Simulation summary

With HSE06, we obtain for a neutral Ni monovacancy (next to 8 Ni and 4 Ta) in In1 Ni6 Ta1 (P4/mmm) (32-atom cell, from the pure elements) (remark: doubtful: it includes the strain energy of another functional's geometry) a ΔEf of 2.14 eV.
Calculations on Al1 As1 In4 P4 (I-4m2) with PET-OMat-S (machine-learned potential) (remark: without LO-TO splitting) yield a highest Γ-point phonon frequency of 393 cm^-1.
With HSE06, we obtain for Pb on the In site (next to 2 P and 2 Sb) in ordered InP0.75Sb0.25 (Pmm2) (1 in 16) (remark: doubtful: it includes the strain energy of another functional's geometry) an energy of substitution of 1.52 eV.
With r2SCAN+SOC, we obtain for Sb substituting for Ta in Ta2AlC MAX phase (P63/mmc) (1 in 16) a density of states within about 0.4 eV of the Fermi energy of 0.341 states/eV per atom.
Calculations on In2MnTi2S6 (C2/m) with r2SCAN yield a crystallographic density Dx of 4.003 g cm⁻³, a mean nearest-neighbour (NN) spacing of 2.555 Å, a cell length a of 6.162 Å, a b-axis lattice constant of 10.70 Å, a c-axis length of 7.467 Å and an interaxial angle β in the conventional cell of 105.3 degrees.
Calculations on Ni on the Cu site in Cu2 In1 Mg1 (P63/mmc) (1 in 12) with HSE06 yield a density of states within about 0.4 eV of the Fermi energy of 0.266 states/eV per atom.
With HSE06, we obtain for In on the Tl site in Ag1 Cs2 F6 Tl1 (Fm-3m) (1 in 4) (remark: doubtful) a calculated widest band gap in the vicinity of the Fermi level of 2.411 eV.
With r2SCAN, we obtain for Bi2 La1 Y1 (R-3m) a cell length a of 4.596 Å and a c-axis length of 22.44 Å.
With r2SCAN, we obtain for the (10-10) face of Co3 Fe1 Ni3 (P63/m) (11.3 Å film) a density of states within about 0.2 eV of the Fermi energy of 0.594 states/eV per atom, a spin polarization P close to the Fermi level of -54.37 % and a maximum site-projected spin moment of 3.029 μ_B.
Calculations on the (001) surface of Pd5AuIn6 (P2/m) (20.9 Å film) with r2SCAN yield a density of states within about 0.2 eV of the Fermi energy of 0.329 states/eV per atom.
Experiment gives undoped Ag2 Ba1 Ge1 Se4 (I222) a band gap of 1.57 eV (298 K, diffuse reflectance). Calculations on Sn on the Ge site in Ag2 Ba1 Ge1 Se4 (I222) (1 in 4) with HSE06 yield a calculated widest band gap in the vicinity of the Fermi level of 1.028 eV and a calculated gap between the highest occupied and lowest unoccupied levels of 1.028 eV.
Calculations on the (11-20) surface of RbKZn2P2 (P-3m1) (6.1 Å film) with MACE-MPA-0+D3(BJ) (machine-learned potential) yield a specific surface energy of 0.70 J/m2.
With LDA, we obtain for Ge substituting for In in Cu2InAlTe4 (I-4) (1 in 5) (remark: doubtful: the k-mesh, or the interpolation on it, may be too coarse) a total spin magnetic moment of the cell of 0.248 μ_B and a maximum site-projected spin moment of 0.026 μ_B.
With PBEsol+DMFT, we obtain for Fe4NiAl3 (Cmmm) a calculated band gap of 0.00 eV.
With HSE06, we obtain for the (010) face of Ge1 Hf2 Ni1 Si1 (C2/m) (3.9 Å film) a calculated band gap of 0.00 eV.
Calculations on the (001) face of Ruddlesden-Popper Sr2TiO4 (18.8 Å film) with HSEsol yield an IP of 5.12 eV.
Calculations on the (100) surface of Ca2SnS4 (Pbam) (14.1 Å film) with r2SCAN+D3(BJ) yield a specific surface energy of 1.08 J/m2.
Calculations on an isolated sheet of Mo1 S2 Se2 W1 (C2/m) (2 layers) with rev-vdW-DF2 yield an EA of 4.54 eV.
With MACE-MPA-0 (machine-learned potential), we obtain for Li on the W site (6-fold site) in As3 W2 (C2/m) (1 in 12) an energy of substitution of 0.47 eV.
Calculations on Cu4 Ge1 Zn1 (P-1) with MACE-MPA-0 (machine-learned potential) yield an average volume per atom of 13.0 Å³ per atom.
With PBEsol, we obtain for a neutral Si interstitial in TiSi3O8 (C2) (24-atom cell, from the pure elements) a ΔEf of 3.15 eV.
Calculations on W on the Ta site (site 2 of 2) in ordered Ta0.25Nb0.75P (Cm) (1 in 4) with SCAN+rVV10 (remark: doubtful: it includes the strain energy of another functional's geometry) yield an energy of substitution of 1.19 eV.
Calculations on Al1 O6 Sb2 Sc1 (R3m) with r2SCAN yield a B0 of 101 GPa.
Calculations on the (110) face of Al1 Co1 Ti1 V1 (F-43m) (10.5 Å film) with r2SCAN yield a workfunction of 4.34 eV.
With r2SCAN, we obtain for Ca1 Cr1 O7 P2 (P-1) (remark: not the ground state) a calculated widest band gap in the vicinity of the Fermi level of 1.775 eV and a calculated gap between the highest occupied and lowest unoccupied levels of 1.775 eV.
Measurements on ZrO2 (phase not stated) find a mean surface energy of 0.6 J/m². Calculations on the (010) face of orthorhombic-I ZrO2 (10.0 Å film) with HSE06 yield a specific surface energy of 1.75 J/m2.
With r2SCAN, we obtain for W substituting for Ca in CaCuO2 (P4/mmm) (12.5% W) a density of states within about 0.4 eV of the Fermi energy of 0.303 states/eV per atom.
With LDA, we obtain for a neutral Sb antisite on the Sn site in Sb2 Sn1 Sr2 (P4/mbm) (30-atom cell) a density of states within about 0.4 eV of the Fermi energy of 0.530 states/eV per atom.
Calculations on Ag5 Cu1 Sr6 Zn6 (P-62m) with PBEsol yield a formation energy from the elements of -0.17 eV/atom.
Calculations on Fe7 Mn1 (I4/mmm) with PBEsol+SOC yield a density of states within about 0.2 eV of the Fermi energy of 0.993 states/eV per atom, a maximum site-projected spin moment of 2.251 μ_B and a largest magnitude of the atomic orbital moment μL of 0.049 μ_B.
Calculations on Li substituting for Co in Co2AlSi2 (P-3m1) (1 in 12) with r2SCAN yield a density of states within about 0.4 eV of the Fermi energy of 0.268 states/eV per atom.
With r2SCAN+D3(BJ), we obtain for Hf1 S2 Se1 Sn2 Te3 (Cm) a density of states within about 0.4 eV of the Fermi energy of 0.311 states/eV per atom.